Calculated properties

* Be₂Zn₄SSe₅ (P3m1), neutral S-on-Se antisite (site 5 of 5), 48-atom host supercell: HSE06 mean outward shift of the defect site's first shell of neighbours -0.082 Å, largest shift of a host atom 0.095 Å
* Pt5SSe8Te (P3m1): GFN1-xTB (tight binding) density of states within about 0.4 eV of the Fermi level 0.304 states/eV per atom
* MgHgSeTe (Pmm2), neutral Te-on-Se antisite, 32-atom host supercell: GW (G₀W₀@PBE) calculated widest gap near the Fermi level 0.951 eV, calculated gap between filled and empty levels 0.951 eV
* cobalt nickel silicide CoNiSi₄ (Pmmn), (100) slab, thickness t = 3.8 Å: LDA (remark: doubtful: it includes the strain energy of another functional's geometry) surface energy 1.89 J/m²
* Nb-In compound NbIn (I4/mmm), neutral interstitial N, Nb-rich limit, 24-atom supercell: PET-OMat-S (machine-learned potential) formation energy -0.75 eV
* GaAl5GeBN8 (P1), close pair: BEEF-vdW (remark: doubtful: it includes the strain energy of another functional's geometry) interaction energy of the pair (negative for attraction) -0.810 eV
* Pd3Au4 (Immm), neutral Pd vacancy (next to 9 Au and 3 Pd), 35-atom cell: PBEsol density of states within about 0.4 eV of the Fermi level 0.692 states/eV per atom
* Ce-Pd-Al compound CePdAl₃ (I4mm): HSE06 calculated band gap 0.00 eV; vs observed: CePdAl3 (alloy, I4mm): band gap 0 eV (metallic, no gap)
* Ba-Pd-Ga-Sn compound Ba₂Pd₃Ga₄Sn (C222): vdW-DF2 density of states within about 0.4 eV of the Fermi level 0.551 states/eV per atom
* copper molybdenum oxide CuMoO₄ (Cmcm), (110) slab, thickness t = 9.6 Å: HSE06 calculated band gap 1.90 eV
* magnesium scandium nitride MgSc₃N (P1), S incorporated on the N sublattice (site 2 of 2), 1 out of 6: LDA density of states within about 0.4 eV of the Fermi level 0.977 states/eV per atom
* In₂GeS (I4̄2d), (110) slab, thickness t = 6.3 Å: r2SCAN surface energy 0.53 J/m²